r²SCAN predicts that 2H-copper indium oxide (P63/mmc) ([11-20], [0001] shear strain component = +3.6%) has a wavenumber of the lowest-lying optical phonon at the Brillouin zone centre (negative if imaginary) of 37.80 cm⁻¹.
PET-MAD-S 1.6 (machine-learned potential) predicts that NbTi2Hf3N6 (Amm2) (+1.5% [100] uniaxial strain) has an energy relative to the unstrained structure of 3.617 meV per atom and a uniaxial tensile stress (negative in compression) of 6.942 GPa.
PBE predicts that CoMgO2 (Cm) (biaxially strained by +0.5% in the (100) plane) has a cell length a of 5.625 Å, a lattice parameter b of 3.291 Å, a c-axis length of 5.181 Å, a mass density of 3.991 g cm⁻³, an average nearest-neighbor distance ⟨dNN⟩ of 1.959 Å and a smallest first-neighbour distance of cobalt of 1.952 Å.
PBEsol predicts that vacancy-ordered double perovskite rubidium hexachlorostannate (Fm-3m) (-3% [110] uniaxial strain) has an energy relative to the unstrained structure of 1.767 meV per atom and a uniaxial tensile stress (negative in compression) of -0.709 GPa.
Experiment gives unstrained Si3N4 (amorphous) a band gap of 5.0 eV (stoichiometric). HSE06 predicts that β-Si3N4 (P63/m) (-1.2% biaxial strain in the (0001) plane) has a calculated electronic band gap of 5.6 eV.
RPBE predicts that Cd2STe (R3m) has a VRH shear modulus G of 13.73 GPa, a Hill-averaged Young's modulus of 36.52 GPa, an elastic stiffness coefficient c11 of 56.70 GPa, an elastic stiffness coefficient c12 of 25.16 GPa and an elastic stiffness coefficient c13 of 23.60 GPa.
PBE gives AgMn (Pm-3m) (remark: not the ground state) a density of states within about 0.2 eV of the Fermi energy of 0.559 states/eV per atom, a ⟨vF⟩ of 6.682 10⁵ m/s, a spin polarization around the Fermi energy of -41.26 % and a largest single-site spin moment (m_max) of 4.408 Bohr magnetons.
PBE+SOC predicts that AuCsSe (Cmcm) has a calculated smallest direct gap of 1.867 eV.
SevenNet-0 (machine-learned potential) predicts that Rb2PNO6 (Pm) has a ΔEf of -1.6 eV/atom.
HSE06@PBE gives Zn2MgS2Se (P3m1) (biaxially strained by -3% in the (0001) plane) a calculated electronic band gap of 2.6 eV.
PBE gives Co2GeSi (P21) (biaxially strained by -2.4% in the (100) plane) a cell length a of 4.645 Å, a lattice parameter b of 4.429 Å, a c-axis length of 4.441 Å, a mass density of 7.947 g cm⁻³, an average nearest-neighbor distance ⟨dNN⟩ of 2.319 Å and a smallest first-neighbour distance of silicon of 2.298 Å.
In the lab, FePd (alloy, Fm-3m) shows a saturation moment per atom of 1.685 μB (magnetic induction). PBEsol predicts that iron palladium (FePd) (R-3m) (AFM, alternating (0001) planes) has a net magnetic moment μ of 0.0 μB per atom.
rigid-ion Morse (force field) predicts that SnSiO4 (P63) (biaxially strained by -2% in the (0001) plane) has a mean in-plane stress σ∥ (positive = tensile) of -1.517 GPa.
PBEsol+D3(BJ) gives Ga3PAsSb (P3m1) a ΔEf of -0.2 eV/atom.
PBEsol predicts that Cd3S2Se (P3m1) (+2% uniaxial deformation along [0001], cell otherwise fixed) has an average nearest-neighbor distance ⟨dNN⟩ of 2.568 Å, a smallest first-neighbour distance of selenium of 2.622 Å and a longest Se–X distance (X = first-shell neighbor) of 2.661 Å.
WC gives In2SbP (P-4m2) (remark: doubtful) an elastic stiffness coefficient c44 of 29.69 GPa, a Hill-averaged Poisson ratio of 0.313, an estimated Vickers hardness (empirical correlation) of 3.352 GPa, a polycrystalline longitudinal sound velocity of 3.948 km s⁻¹, a transverse wave speed cT in a polycrystalline solid of 2.059 km s⁻¹ and an elastic Debye temperature θD of 220.0 K.
rigid-ion Morse (force field) gives GeSi2O6 (C2) (-0.8% biaxial strain in the (100) plane) an energy relative to the unstrained structure of 0.363 meV per atom and a mean in-plane stress σ∥ (positive = tensile) of -0.526 GPa.
PBE predicts that TiZrHf2O8 (Pmm2) (biaxially strained by +1% in the (001) plane) has a volume of 20 Å3/atom.
MACE-MPA-0 (machine-learned potential) gives Mg2GeO2S2 (Cm) (biaxially strained by -1.2% in the (001) plane) an energy relative to the unstrained structure of 1.784 meV per atom and a mean in-plane stress σ∥ (positive = tensile) of -1.561 GPa.
PET-MAD-S 1.6 (machine-learned potential) gives Al2GaAs3 (Imm2) (biaxially strained by +1% in the (001) plane) an energy relative to the unstrained structure of 1.470 meV per atom and a mean in-plane stress σ∥ (positive = tensile) of 1.020 GPa.
Measurements on MnPS3 (C2/m) find an ordered moment of 4.43 μB (monoclinic layered, antiferromagnetic, for Mn, neutron powder diffraction). vdW-DF gives manganese phosphorus trisulfide (MnPS3) (C2/m) a largest single-site spin moment (m_max) of 4.369 Bohr magnetons.
PBEsol predicts that In4ZnMgN4F4 (F-43m) (remark: doubtful) has a density of states within about 0.4 eV of the Fermi energy of 0.199 states/eV per atom.
r²SCAN gives MgNiFe4O8 (R3m) (-0.8% biaxial strain in the (0001) plane) (remark: not the ground state) a volume of 11 Å3/atom.
HSE06 predicts that In2LaN3 (P-3m1) (constrained to the LaSc2N3 lattice) has a calculated electronic band gap of 1.5 eV.